First-principles data

Within BEEF-vdW, Cu2RuIr3 (P4mm) is found to have a near-Fermi-level density of states (DOS, window half-width ≈ 0.2 eV) of 0.896 states/eV per atom.
Within HSE06, NiMnPd6S8 (P2/m) (-0.5% [100] uniaxial strain) is found to have a maximum local spin moment of 4.328 Bohr magnetons.
FeNi (R-3m) was studied in PBEsol, where its volume per atom equals 11 Å^3/atom. Experimentally, FeNi (P4/mmm) has a volume of 11.49 Å³/atom (diffraction).
V15Ti (Pm-3m) was studied in PBEsol, where its lowest optical-branch frequency at the BZ center (negative for an imaginary mode) equals 138.4 1/cm.
SnPdU (P63/mmc) was studied in optB86b-vdW, where its near-Fermi-level density of states (DOS, window half-width ≈ 0.2 eV) equals 1.473 states/eV per atom, its spin polarization near EF equals 53.67 % and its maximum local spin moment equals 2.558 Bohr magnetons. Measurements on SnPdU (GaGeLi type, P63mc) find an ordered moment of 2 μB (for U, approximate value).
Within MACE-MPA-0 (machine-learned potential), Ta2ScYO8 (I-4) (remark: without LO-TO splitting) is found to have a top zone-centre optical mode of 781 1/cm.
Within rSCAN, VHfSb (I4/mmm) is found to have a volume per atom of 19 Å^3/atom.
Sr2Co2In (Immm) (spins ferromagnetic) was studied in r2SCAN+rVV10, where its near-Fermi-level density of states (DOS, window half-width ≈ 0.4 eV) equals 0.611 states/eV per atom, its spin polarization near EF equals -26.75 % and its maximum local spin moment equals 1.916 Bohr magnetons.
SnZn2As3 (Cm) was studied in MACE-MPA-0 (machine-learned potential), where its Voigt–Reuss–Hill shear modulus equals 21.35 GPa, its Young's modulus (Voigt–Reuss–Hill average) equals 56.51 GPa, its VRH Poisson's ratio equals 0.323, its isotropic aggregate VP equals 3.982 km/s, its isotropic aggregate VS equals 2.035 km/s and its Debye temperature from elastic constants equals 230.7 K.
Re2Ta2Se5Te3 (P3m1) was studied in GAM, where its net spin moment equals 0.1 μB per atom.
Within rVV10, Ru2CoPt4Cu (P4/mmm) is found to have a calculated band gap of 0.0 eV.
Zn4CoY (F-43m) was studied in r2SCAN, where its onset energy of strong light absorption (abs. coeff. 10/μm) equals 0.965 eV, its optical reflectance for 589 nm light equals 61.91 %, its RI at 589 nm equals 5.101, its optical extinction coefficient at a wavelength of 589 nm equals 4.042, its RI at 193 nm equals 1.073 and its optical extinction coefficient at a wavelength of 193 nm equals 1.708.
SiGe5O12 (Cm) (under 3 GPa) was studied in PBEsol, where its volume per atom equals 13 Å^3/atom.
Cu3Pt (Pmm2) was studied in r2SCAN (remark: doubtful: two programs disagree under PBEsol), where its density ρ equals 12.66 g/cm^3.
Within HSE06, Pd6FeHf (P4/mmm) (-1.6% biaxial strain parallel to (001)) is found to have a net spin moment of 0.6 μB per atom.
Within r2SCAN, Pb2GeSe4 (P21/m) (remark: doubtful) is found to have a harmonic mean of the directional hole effective masses of 0.584 mₑ.